We ran DFT (PBEsol) on Ba3GeS3O2 [Cmm2] and found that its volume per atom is 25.5 Å³/atom.
We ran PET-OMat-S+D3(BJ) (machine-learned potential) on ordered Cd₀.₃₇₅Zn₀.₆₂₅S₀.₆₂₅Se₀.₃₇₅ [No. 156] and found that its volume per atom is 22.8 Å³/atom.
We ran PET-OMat-S (machine-learned potential) on LuScN2 [P3m1] and found that its bulk modulus is 184 GPa.
When B₂BaO₆Yb [No. 148] is calculated with r2SCAN meta-GGA, the C44 is 26.30 GPa, the ν_VRH is 0.340, the polycrystalline longitudinal elastic wave velocity v_l is 4.771 km s⁻¹, the transverse sound velocity v_t of the polycrystalline aggregate is 2.350 km s⁻¹ and the θ_D from the mean sound velocity is 326.4 K.
When MgLaAg2Ga2 [P-3m1] is calculated with HSE06 hybrid DFT, the C33 is 94.68 GPa, the C44 is 34.49 GPa, the ν_VRH is 0.294, the polycrystalline longitudinal elastic wave velocity v_l is 4.106 km s⁻¹, the transverse sound velocity v_t of the polycrystalline aggregate is 2.218 km s⁻¹ and the θ_D from the mean sound velocity is 265.6 K.
We ran HSE06 hybrid DFT on GePt₃Si₂Zr₃ [No. 44] and found that its volume per atom is 19.0 Å³/atom.
When Au₂InSn [No. 160] is calculated with DFT (PBEsol), the enthalpy of formation is -0.10 eV per atom.
Experimentally, Ga0.75Al0.25N (alloy, P63mc) has a band gap of 3.95 eV (film, 106 nm, 300 K, spectroscopic ellipsometry). When ordered Ga₀.₇₅Al₀.₂₅N [No. 166] is calculated with DFT (PBEsol), the theoretical minimum direct band gap is 1.569 eV.
We ran SevenNet-l3i5 (machine-learned potential) on Mn₂Ni₃RuSc₂ [No. 69] and found that its lowest zone-centre optic mode frequency (negative when imaginary) is -68.56 1/cm.
We ran r2SCAN+D4 on Br₆Cs₂Th [No. 164] and found that its average electronic part of the relative permittivity is 3.074, its static refractive index n(0) averaged over directions is 1.753 and its optical birefringence (extraordinary minus ordinary) is -0.027.
In the lab, unstrained Bi0.5Na0.5TiO3 (rhombohedral perovskite, R3c) shows a band gap of 3.3 eV. We ran sX-LDA on BiNaO₆Ti₂ [No. 44] (at the lattice parameters of NaBiHf₂O₆) and found that its theoretical E_g is 4.06 eV.
When ordered Hf₀.₅Zr₂.₅N [No. 5] is calculated with r2SCAN meta-GGA, the mass density is 7.575 g/cm³, the average nearest-neighbor distance ⟨d_NN⟩ is 2.253 angstrom, the a-axis length is 9.749 angstrom, the b is 5.666 angstrom, the unit-cell edge length c is 5.259 angstrom and the β angle of the conventional unit cell is 90.47 degrees.